{"compound": "monoclinic TaNb2Se6", "space_group": "C2/m, No. 12", "method": "PBE+D3(BJ)", "cell volume per atom [Å3/atom]": 20.9}
{"compound": "orthorhombic Mo3ReS8", "space_group": "Imm2, No. 44", "system": "at 1 GPa", "method": "GFN1-xTB (tight binding)", "remark": "doubtful: it relaxed to a cell whose proportions differ from the given one's by over 8%", "cell volume per atom [Å3/atom]": 17.4}
{"compound": "trigonal AlBCTe", "space_group": "P3m1, No. 156", "method": "rVV10", "cell volume per atom [Å3/atom]": 15.8}
{"compound": "LaAu2", "space_group": "Imma", "method": "DFT (PBEsol)", "cell volume per atom [Å3/atom]": 22.9}
{"compound": "hexagonal Ba2CuSe3", "space_group": "P-6, No. 174", "method": "PET-OMat-S (machine-learned potential)", "cell volume per atom [Å3/atom]": 40.5}
{"compound": "trigonal InGa5Al2Se8", "space_group": "P3m1, No. 156", "system": "-1.5% biaxial strain in the (0001) plane", "method": "PBE+D3(BJ)", "cell volume per atom [Å3/atom]": 24.6}
{"compound": "SrCaFeNbO6", "space_group": "F-43m", "system": "at 10 GPa", "method": "PET-OMat-S (machine-learned potential)", "cell volume per atom [Å3/atom]": 11.5}
{"compound": "naquite (iron monosilicide)", "system": "+2.4% uniaxial strain along [001]", "method": "DFT (PBEsol)", "cell volume per atom [Å3/atom]": 10.9}
{"compound": "MnO2", "space_group": "Fm-3m", "method": "DFT (PBE)", "cell volume per atom [Å3/atom]": 9.1, "experiment": "MnO2 (P42/mnm): volume = 9.25 Å³/atom (diffraction)"}
{"compound": "rhombohedral Ti4Mo2AlSn", "space_group": "R-3m, No. 166", "method": "optB86b-vdW", "cell volume per atom [Å3/atom]": 16.3}
{"compound": "Li2BiNbO6", "space_group": "R3", "method": "MACE-MPA-0 (machine-learned potential)", "cell volume per atom [Å3/atom]": 11.7}
{"compound": "monoclinic GeSi2", "space_group": "C2/c, No. 15", "method": "DFT-LDA", "cell volume per atom [Å3/atom]": 20.2}
{"compound": "monoclinic AgCuAl3", "space_group": "P2/m, No. 10", "system": "-0.5% uniaxial strain along [100]", "method": "PET-OMat-S (machine-learned potential)", "cell volume per atom [Å3/atom]": 16.5}
{"compound": "hexagonal close-packed rhenium", "method": "DFT (PBE)", "cell volume per atom [Å3/atom]": 15.0, "experiment": "volume = 14.71 Å³/atom (diffraction)"}
{"compound": "monoclinic Ni3Cu5", "space_group": "Cm, No. 8", "system": "+0.75% biaxial strain in the (001) plane", "method": "DFT (PBEsol)", "cell volume per atom [Å3/atom]": 11.1}
{"compound": "rhombohedral MgZn5O6", "space_group": "R3, No. 146", "system": "at 2 GPa", "method": "optB88-vdW", "cell volume per atom [Å3/atom]": 12.1}